First-principles data

Calculations on the (101) surface of SrFe2As2 (I4/mmm) (7.4 Å film) with PW91 (remark: doubtful) yield a WF of 3.42 eV.
Calculations on the monoclinic ordered Sn<sub>0.2</sub>Ge<sub>0.8</sub> (100) surface (C2/m) (12.1 Å film, hydrogen-capped) with DFT (PBE) yield a surface formation energy with respect to the bulk and H<sub>2</sub> molecules of 0.389 J m⁻².
With DFT (PBE), we obtain for Nb2CrB2 (P4/mbm) an a-axis length of 5.946 Å and a c-axis lattice parameter of 3.250 Å. When it is measured, a = 5.925, c = 3.24 Å (powder, experimental cell quoted from ICSD 613529).
Calculations on a neutral tantalum monovacancy (V<sub>Ta</sub>) in rhombohedral ordered LiTa<sub>0.5</sub>Nb<sub>0.5</sub>O<sub>3</sub> (R3) (40-atom cell, from the pure elements) with DFT (PBEsol) yield a formation enthalpy of 18.04 eV.
With DFT (PBEsol), we obtain for monoclinic InGa<sub>2</sub>Al<sub>3</sub>As<sub>5</sub>P (Cm) a P–neighbour distance averaged over the 4 closest atoms of 2.410 Å and an As–neighbour distance averaged over the 4 closest atoms of 2.481 Å.
With LAK, we obtain for the (110) face of GaP (gallium monophosphide) (11.5 Å film) (remark: doubtful: it includes the strain energy of another functional's geometry) a surface energy per unit area of 0.92 J m⁻². In the lab, the (110) surface of GaP (F-43m) shows a surface energy of 1.9 J/m² (zinc-blende, (110) face).
Calculations on a neutral silicon monovacancy (V<sub>Si</sub>) (next to 1 C) in cubic Si<sub>7</sub>C (P-43m) (32-atom cell) with GFN1-xTB (tight binding) yield a density of states within about 0.4 eV of the Fermi energy of 0.348 states/eV per atom.
With DFT (PBEsol), we obtain for the orthorhombic Ga<sub>2</sub>AlSb<sub>3</sub> (110) surface (C222<sub>1</sub>) (5.8 Å film) a surface energy per unit area of 0.70 J m⁻².